First-principles data

Task: estimate the r²SCAN result for ordered Mg<sub>0.5</sub>Cd<sub>0.5</sub>S [#115].
Answer: calculated band gap E<sub>g</sub> 2.63 eV

Q: What does GGA-PBEsol give for O<sub>3</sub>RuTi [#166]?
A: The ΔH<sub>f</sub> is -0.95 eV/atom.

Task: estimate the EAM (force field) result for AgAl<sub>6</sub>Cu<sub>2</sub>Ni [#156].
Answer: atomic volume 16.6 Å³/atom

Task: estimate the rVV10 result for C4H7N3S2 [P21/c].
Answer: Voigt–Reuss–Hill shear modulus 5.83 GPa, VRH Young's modulus 15.01 GPa and ν (Hill average) 0.287

Q: What does MS-B86bl give for Fe<sub>2</sub>ReSi<sub>3</sub> [#65]?
A: The magnetic moment per atom is 0.70 μ_B/atom.

Q: What does GGA-PBEsol give for CoNi<sub>5</sub>Te<sub>8</sub> [#216]?
A: The calculated band gap E<sub>g</sub> is 0.00 eV.

Q: What does HSE06 give for HgPbSe<sub>4</sub>Sn<sub>2</sub> [#10]?
A: The calculated band gap E<sub>g</sub> is 0.00 eV.

Task: estimate the MS1 result for B2 MnPd [#221] ((111)-plane biaxial strain: -3%) (remark: not the ground state).
Answer: atomic volume 14.3 Å³/atom
In the lab, unstrained MnPd (Pm-3m) shows a volume of 15.63 Å³/atom (diffraction).